DFT results

| formula | symmetry | system | theory | remark | result | measured |
|---|---|---|---|---|---|---|
| MgZn4O5 | R3m | +1% biaxial strain in the (10-10) plane | MACE-MPA-0 (machine-learned potential) | - | cell volume per atom 12.5 A^3/atom | - |
| ordered PbSe0.5Te0.5 | No. 123 | at p = 1.5 GPa | r2SCAN meta-GGA | - | cell length a 4.459 Å; cell length c 6.307 Å; calculated density 8.223 g/cm³; average nearest-neighbor distance 3.153 Å; average Pb-site bond length (6 nearest neighbors) 3.153 Å | - |
| Hf2ZrS4Se2 | - | two-dimensional structure, uniaxial strain εxx = +3.2%, x ∥ shortest lattice vector | HSE06@PBE | - | IP 6.65 eV | - |
| TlTaS3 | No. 62 | uniaxially strained by +0.75% along [100] | DFT (PBEsol) | - | cell volume per atom 22.4 A^3/atom | unstrained TlTaS3 (Pnma): volume = 22.97 Å³/atom (diffraction) |
| ordered Sc0.5Ga0.5N | No. 166 | same cell size and shape as ScAlN2 | DFT (PBE) | - | calculated minimum direct band gap 1.199 eV | - |
| IrPtAl2 | No. 123 | biaxial ε∥ = +1%, (001) plane | DFT (PBE) | - | cell volume per atom 14.4 A^3/atom | - |
| RuMn3S8 | R-3 | - | PET-OMat-S (machine-learned potential) | - | Voigt–Reuss–Hill shear modulus 138.4 GPa; VRH Young's modulus 341.6 GPa; elastic tensor component C11 388.2 GPa; elastic tensor component C12 105.5 GPa; elastic tensor component C13 143.0 GPa; elastic tensor component C33 366.6 GPa | - |
| AlWCO | P3m1 | - | DFT (PBEsol) | without LO-TO splitting | maximum zone-center phonon frequency (no LO-TO splitting) 858 cm⁻¹ | - |
| ordered Mg0.4Cd0.2Zn0.4S | No. 160 | - | DFT (PBEsol) | - | formation enthalpy -0.99 eV atom⁻¹ | - |
| BaMg4Si3 | No. 123 | - | r2SCAN+D3(BJ) | - | calculated energy gap 0.00 eV | - |
| Ta2O5 (tantala) | No. 65 | - | DFT-LDA | - | calculated energy gap 2.08 eV | Ta2O5 (Amm2): band gap = 4.0 eV (powder, diffuse reflectance) |
| LiBiHf2O6 | No. 121 | at p = 8 GPa | DFT (PBEsol) | doubtful | hole effective mass mh* harmonically averaged over directions 1.082 m₀ | - |